How well do first-principles methods describe defect stannite ZnIn2Se4?

Lattice constant a. In the lab it is 5.711 Å (powder X-ray diffraction). Calculations give 5.738 Å with PBEsol, 5.859 Å with PBE and 5.809 Å with r2SCAN.

Lattice constant c. Measurements give 11.421 Å (powder X-ray diffraction) and 11.449 Å (defect zincblende, MgIn2Te4 type). Calculations give 11.44 Å with r2SCAN, 11.54 Å with PBE and 11.27 Å with PBEsol.